Simulation summary

Bi2Mn2Al2O9 [Pbam]; PBE+U; a-axis lattice constant 7.946 angstrom; b lattice parameter 8.754 angstrom; lattice constant c 5.851 angstrom
Au3Ag4In5 [P3m1], +1% biaxial strain parallel to (0001); PBE+D3(BJ); a-axis lattice constant 3.117 angstrom; lattice constant c 29.11 angstrom; theoretical density 10.82 g/cm3; average nearest-neighbour interatomic distance 2.927 angstrom; minimum first-shell distance around Ag 2.832 angstrom; longest Ag–neighbour distance in the first coordination sphere 3.117 angstrom
delta3-MoN, -2% biaxial strain parallel to (0001); DFT-PBE; a-axis lattice constant 5.629 angstrom; lattice constant c 5.728 angstrom; theoretical density 9.294 g/cm3; average nearest-neighbour interatomic distance 2.137 angstrom; minimum first-shell distance around Mo 2.120 angstrom; longest Mo–neighbour distance in the first coordination sphere 2.214 angstrom [experiment: unstrained MoN (hexagonal): density 9.18 g/cm³ (theoretical (full) density); unstrained MoN (hexagonal, N superlattice, P63mc): a = 5.725, c = 5.608 Å]
Bi2AlRuO6 [R3]; DFT-PBE; a-axis lattice constant 5.605 angstrom; lattice constant c 13.25 angstrom; theoretical density 8.870 g/cm3; average nearest-neighbour interatomic distance 2.041 angstrom
CsCl-type CsBr [Pm-3m]; DFT-r2SCAN; a-axis lattice constant 4.325 angstrom; theoretical density 4.367 g/cm3; average nearest-neighbour interatomic distance 3.746 angstrom; minimum first-shell distance around Cs 3.746 angstrom; longest Cs–neighbour distance in the first coordination sphere 3.746 angstrom [experiment: a = 4.287 Å (CsCl type, 288 K), density 4.44 g/cm³ (CsCl type, 293 K)]
YCo4Ge6 [I-42m]; DFT-PBE; a-axis lattice constant 6.294 angstrom; lattice constant c 8.589 angstrom
Mn2ReCSn [P4/mmm], +1% biaxial strain in the (001) plane; DFT-PBEsol; a-axis lattice constant 3.939 angstrom; lattice constant c 4.064 angstrom; theoretical density 11.24 g/cm3; average nearest-neighbour interatomic distance 2.145 angstrom; minimum first-shell distance around Mn 1.969 angstrom; longest Mn–neighbour distance in the first coordination sphere 1.969 angstrom
YCoO3 [Pnma]; PBE+U; a-axis lattice constant 5.465 angstrom; b lattice parameter 7.410 angstrom; lattice constant c 5.170 angstrom [experiment: a = 5.419, b = 7.366, c = 5.139 Å (300 K, neutron powder diffraction, on the paper's own axes)]
AlB3N4 [Imm2], P = 3 GPa; rVV10; a-axis lattice constant 2.643 angstrom; b lattice parameter 12.32 angstrom; lattice constant c 4.711 angstrom; theoretical density 2.499 g/cm3; average nearest-neighbour interatomic distance 1.501 angstrom
CsLiWO4 [I-4]; DFT-PBE; a-axis lattice constant 5.996 angstrom; lattice constant c 8.394 angstrom; theoretical density 4.266 g/cm3; average nearest-neighbour interatomic distance 2.023 angstrom
TiTaSiGe [Pmmm], -1% biaxial strain in the (010) plane; DFT-PBE; a-axis lattice constant 3.575 angstrom; b lattice parameter 4.697 angstrom; lattice constant c 7.498 angstrom; theoretical density 8.691 g/cm3; average nearest-neighbour interatomic distance 2.575 angstrom; minimum first-shell distance around Si 2.562 angstrom
CrS2 [Fd-3m]; DFT-PBEsol; a-axis lattice constant 9.299 angstrom; theoretical density 3.837 g/cm3; average nearest-neighbour interatomic distance 2.319 angstrom; minimum first-shell distance around S 2.319 angstrom; longest S–neighbour distance in the first coordination sphere 2.319 angstrom
α-La2S3, +1.5% biaxial strain parallel to (001); DFT (LDA); a-axis lattice constant 7.538 angstrom; b lattice parameter 4.154 angstrom; lattice constant c 15.31 angstrom; theoretical density 5.182 g/cm3; average nearest-neighbour interatomic distance 2.860 angstrom; minimum first-shell distance around La 2.847 angstrom [experiment: La2S3 (Pnma): a = 7.66, b = 4.22, c = 15.95 Å (diffraction, on the paper's own axes); unstrained La2S3 (type A, Pnma): density 4.93 g/cm³]
In5P4As [Imm2], -1.5% uniaxial strain along [010]; DFT-PBE; a-axis lattice constant 4.248 angstrom; b lattice parameter 20.91 angstrom; lattice constant c 6.046 angstrom; theoretical density 4.779 g/cm3; average nearest-neighbour interatomic distance 2.579 angstrom; minimum first-shell distance around P 2.569 angstrom
CaCdPb [P-62m], +2% uniaxial strain along [1-100]; DFT-PBEsol; a-axis lattice constant 7.775 angstrom; lattice constant c 4.703 angstrom; theoretical density 7.371 g/cm3; average nearest-neighbour interatomic distance 3.063 angstrom; minimum first-shell distance around Ca 3.273 angstrom; longest Ca–neighbour distance in the first coordination sphere 4.031 angstrom
CoNi3 [R-3m]; DFT-PBEsol; a-axis lattice constant 2.444 angstrom; lattice constant c 24.05 angstrom; theoretical density 9.410 g/cm3; average nearest-neighbour interatomic distance 2.441 angstrom; minimum first-shell distance around Co 2.440 angstrom; longest Co–neighbour distance in the first coordination sphere 2.444 angstrom
Nd2Ni3Al5Pb4 [Cmcm]; DFT-PBE; a-axis lattice constant 16.98 angstrom; b lattice parameter 7.887 angstrom; lattice constant c 9.402 angstrom
L12 Fe3Pt; DFT-PBEsol; a-axis lattice constant 3.672 angstrom; theoretical density 12.16 g/cm3; average nearest-neighbour interatomic distance 2.596 angstrom [experiment: a = 3.727 Å]
Sn5SbAs6 [Cm], -1% biaxial strain parallel to (100); DFT-PBE; a-axis lattice constant 7.348 angstrom; b lattice parameter 11.93 angstrom; lattice constant c 7.791 angstrom; theoretical density 6.221 g/cm3; average nearest-neighbour interatomic distance 2.708 angstrom; minimum first-shell distance around Sb 2.691 angstrom
Cd2CrO4 [I4/mmm], at 15 GPa; DFT-PBE; a-axis lattice constant 3.593 angstrom; lattice constant c 11.92 angstrom; theoretical density 7.351 g/cm3; average nearest-neighbour interatomic distance 1.952 angstrom; minimum first-shell distance around Cr 1.797 angstrom; longest Cr–neighbour distance in the first coordination sphere 1.967 angstrom
TaMoS2Se2 [P-6m2], -1% biaxial strain in the (0001) plane; PBE+D3(BJ); a-axis lattice constant 3.252 angstrom; lattice constant c 12.40 angstrom; theoretical density 7.296 g/cm3; average nearest-neighbour interatomic distance 2.493 angstrom; minimum first-shell distance around Se 2.564 angstrom; longest Se–neighbour distance in the first coordination sphere 2.564 angstrom
alpha-Si3N4, -0.5% biaxial strain parallel to (11-20); DFT-PBEsol; a-axis lattice constant 7.749 angstrom; lattice constant c 5.605 angstrom; theoretical density 3.183 g/cm3; average nearest-neighbour interatomic distance 1.728 angstrom; minimum first-shell distance around N 1.720 angstrom; longest N–neighbour distance in the first coordination sphere 1.749 angstrom [experiment: unstrained Si3N4 (hexagonal, P31c): a = 7.748, c = 5.618 Å (298 K, hexagonal form with the longer c axis); unstrained Si3N4 (α hexagonal, P31c): density 3.18 g/cm³ (theoretical density)]
Sr3Nb2TiO9 [P-3m1], ε_[0001] = -0.75%, uniaxial; DFT-PBEsol; a-axis lattice constant 5.638 angstrom; lattice constant c 6.844 angstrom; theoretical density 5.645 g/cm3; average nearest-neighbour interatomic distance 2.142 angstrom; minimum first-shell distance around O 1.970 angstrom; longest O–neighbour distance in the first coordination sphere 2.007 angstrom
WHf2MoS5Se3 [Pm]; r2SCAN+D3(BJ); a-axis lattice constant 5.933 angstrom; b lattice parameter 3.363 angstrom; lattice constant c 12.58 angstrom; theoretical density 6.841 g/cm3; average nearest-neighbour interatomic distance 2.482 angstrom; interaxial angle β in the conventional cell 90.97 °